Computed values

## TiPt2Al, (110) film, around 8 angstroms thick, outermost aluminum swapped out for tin
HSE06 hybrid DFT results
density of states N(E) averaged over approximately E_F ± 0.2 eV: 0.430 states/eV per atom

## NaCoF3 (space group Cmcm)
DFT (PBEsol) results
density of states N(E) averaged over approximately E_F ± 0.2 eV: 0.968 states/eV per atom
spin polarization near the Fermi level: -100 %
max. atomic spin moment m_s: 2.611 μ_B
experiment: NaCoF3 (Pnma): ordered moment 2.89 μB (for Co, at 4 K, by neutron diffraction, on a powder)

## NbWS3Se (space group Pm, No. 6), sheet, N = 2 layers
rev-vdW-DF2 results
density of states N(E) averaged over approximately E_F ± 0.2 eV: 0.459 states/eV per atom

## Ce2O2S (space group P-3m1, No. 164)
PBEsol+SOC results
density of states N(E) averaged over approximately E_F ± 0.2 eV: 2.018 states/eV per atom
max. atomic spin moment m_s: 0.809 μ_B
largest orbital moment magnitude on any atom: 0.667 μ_B

## La3Pd, (100) film, about 7 Å thick
BEEF-vdW results
density of states N(E) averaged over approximately E_F ± 0.2 eV: 1.369 states/eV per atom

## (11-20)-oriented Hf4C2AsTe surface (space group P-6m2, No. 187), slab thickness = 8.6 Å
rev-vdW-DF2 results
density of states N(E) averaged over approximately E_F ± 0.2 eV: 0.451 states/eV per atom

## (010)-oriented In2Al surface (space group Fddd, No. 70), slab thickness = 7.2 Å
r2SCAN meta-GGA results
density of states N(E) averaged over approximately E_F ± 0.2 eV: 0.478 states/eV per atom

## MgYAl (space group P-62m, No. 189)
DFT-LDA results
density of states N(E) averaged over approximately E_F ± 0.2 eV: 0.250 states/eV per atom